Calculated properties

With GGA-PBEsol, we obtain for a two-dimensional crystal of MnPSe₃ (on the lattice of MnPS3) a WF of 4.66 eV. Calculations on Ni₃Sn₂Bi₂ (Cm) (-3% biaxial strain in the (010) plane) with GGA-PBEsol yield a cell length a of 12.06 Å, a unit-cell edge length b of 4.231 Å, a c lattice constant of 5.215 Å, a density of 10.75 g/cm³, an average nearest-neighbour interatomic distance of 2.591 Å and a shortest center-to-vertex distance in the Bi coordination polyhedron of 2.574 Å. In experiments on Fe (Im-3m), the volume is 11.73 Å³/atom (diffraction). Calculations on alpha-Fe with GGA-PBE yield an average volume per atom of 11.3 A^3/atom. Experimentally, PbTe (Fm-3m) has a Poisson's ratio of 0.28 (300 K, ultrasonic pulse-echo), a longitudinal speed of sound of 2910 m/s (rock-salt, ultrasonic), a transverse speed of sound of 1610 m/s (rock-salt, ultrasonic) and a Debye temperature of 125 K (cubic, single crystal). With GGA-PBEsol, we obtain for B1 PbTe a Poisson's ratio (Hill) of 0.247, a longitudinal sound velocity vl (polycrystalline) of 3.132 km/s, a polycrystalline shear wave velocity of 1.815 km/s and a θD^el of 186.2 K. With SevenNet-l3i5 (machine-learned potential), we obtain for RbKNb₂O₆ (P4/mmm) (+0.8% uniaxial strain along [001]) a strain energy of 0.914 meV/atom and a uniaxial stress (tension positive) of 2.670 GPa. Calculations on KLaSn2O6 (Amm2) (+2% biaxial strain in the (010) plane) with RPBE+D3 yield a calculated band gap of 0.96 eV. Calculations on AlIn₂Ga₃N₆ (Cm) (+1.5% uniaxial strain along [100]) with GLLB-SC yield a calculated direct gap Eg,dir of 1.902 eV. Calculations on HfSiO4 (Cmmm) (-1.2% biaxial strain in the (001) plane) with GW (G0W0@PBE) yield a calculated direct gap Eg,dir of 3.797 eV.